Simulation summary

[optB88-vdW] Ga2Cu4Zr3 (P-62m): volume = 16.2 Å³/atom
[r2SCAN] Al5N4As (I-4m2): volume = 12.3 Å³/atom
[LDA] Ni2Te (Cmcm), +1% biaxial strain in the (010) plane: volume = 16.5 Å³/atom
[MACE-MPA-0 (machine-learned potential)] TiNi5 (Cmmm), -2% uniaxial strain along [001]: volume = 11.5 Å³/atom
[r2SCAN+SOC] Zn5Sr (P6/mmm): volume = 18.2 Å³/atom; vs observed: Zn5Sr (Pnma): volume = 19.59 Å³/atom (diffraction)
[PET-MAD-S 1.6 (machine-learned potential)] Al2In3N4Sb (R3m): volume = 16.5 Å³/atom
[HSE06+D3] HHgCl3 (P-1), at 1.5 GPa: volume = 23.4 Å³/atom
[Stillinger-Weber (force field)] Zn4CdS3Te2 (Imm2): volume = 24.2 Å³/atom